* tin(II) iodide (SnI$_2$), 2D slab: DFT (LDA) mean electron mass 0.23 m_e
* IrO2 (P42/mnm), +2% uniaxial strain along [001], other dimensions held: DFT (PBEsol) (remark: without LO-TO splitting) top optical phonon 726 cm-1; vs lab value: unstrained IrO2 (rutile, P42/mnm): highest zone-centre phonon = 752 cm⁻¹ (Raman scattering)
* NiRuCl$_6$ (C2, No. 5): PBE+D3(BJ) density of states within about 0.2 eV of the Fermi level 0.538 states/eV per atom, largest spin moment on one atom 1.182 μB
* BaMgGe (F-43m): DFT (r2SCAN) hole mass (harmonic mean over directions) 0.618 m_e, elastic constant C11 72.98 GPa, elastic constant C12 12.00 GPa, elastic constant C44 -2.74 GPa
* SnBiBr (P3m1, No. 156): optB88-vdW mean Fermi velocity 3.597 10⁵ m/s
* Hf$_3$Mo$_3$Sn$_2$ (R32, No. 155), +2.4% (11$\bar{2}$0) biaxial strain: DFT (r2SCAN) lattice constant c 9.335 Å, density 11.50 g/cm³, mean distance to the nearest neighbour 2.729 Å, shortest distance from Hf to its first shell of neighbours 2.633 Å, longest distance from Hf to its first shell of neighbours 3.443 Å, strain normal to the (11-20) plane -2.642 %
* LuYAl2O6 (P4/mmm): MACE-MPA-0 (machine-learned potential) volume 10.0 Å³/atom
* beta-MgPd$_3$ (Pm$\bar{3}$m, No. 221): DFT (PBEsol) density of states within about 0.2 eV of the Fermi level 0.926 states/eV per atom, mean Fermi velocity 3.351 10⁵ m/s
* InGa$_2$P$_3$ (Cm, No. 8): HSE06@PBE calculated smallest direct gap 1.908 eV
* HfTi2O6 (I4/mmm): MACE-MPA-0+D3(BJ) (machine-learned potential) energy of formation -3.23 eV/atom
* BiPd (P6$_3$/mmc, No. 194), under uniaxial strain of +2.4% in the [1$\bar{1}$00] direction: CHGNet 0.3.0 (machine-learned potential) volume 23.2 Å³/atom; vs lab value: unstrained BiPd (P63/mmc): volume = 22.04 Å³/atom (diffraction)
* Li$_2$TaNbO$_6$ (Pmm2, No. 25): DFT (PBE) calculated smallest direct gap 2.046 eV
* RbTl$_2$Bi (Fm$\bar{3}$m, No. 225), ε$_{biax}$ = +1.6% in the (001) plane, all other strains zero: PW91 density of states within about 0.2 eV of the Fermi level 0.168 states/eV per atom, mean Fermi velocity 5.322 10⁵ m/s
* Li12CrMoN8 (P-4m2): DFT (LDA) calculated band gap 1.91 eV
* CuBi$_2$O$_6$ (P4$_2$/mnm, No. 136): DFT (r2SCAN) (remark: doubtful) density of states within about 0.4 eV of the Fermi level 0.450 states/eV per atom
* beta-mercury sulfide: DFT (PBE) bulk modulus 51 GPa; vs lab value: HgS (cinnabar, P3121): bulk modulus = 19.4 GPa (diamond-anvil powder XRD)
* SnZrGe$_2$Se$_8$ (Pmm2, No. 25): PBE+D3(BJ) volume 23.9 Å³/atom
* ZrTiV$_2$Co$_4$Si$_4$ (Pm, No. 6), -2% (001) biaxial strain: DFT (PBE) volume 12.7 Å³/atom
* SnSi$_4$C$_5$ (R3m, No. 160): GFN1-xTB (tight binding) calculated band gap 1.83 eV
* Ga3Sc2AlPN5 (P3), +4.5% biaxial strain in the (11-20) plane: DFT (PBEsol) hole mass (harmonic mean over directions) 0.416 m_e, energy relative to the unstrained cell 41.05 meV/atom, mean in-plane stress, positive in tension 10.66 GPa
* Hf$_3$Zr$_2$N$_5$ (Immm, No. 71), +1% (100) biaxial strain: DFT (PBE) calculated band gap 0.00 eV
* SrPbRu$_2$O$_6$ (P4/mmm, No. 123): LAK (remark: doubtful) density of states within about 0.2 eV of the Fermi level 0.256 states/eV per atom
* monoclinic ordered In₀.₅Ga₀.₅AlO₃ (Cm): DFT (PBE) calculated band gap 2.89 eV
* AsSbSTe$_2$, 2D slab: DFT (PBE) ionization energy 4.95 eV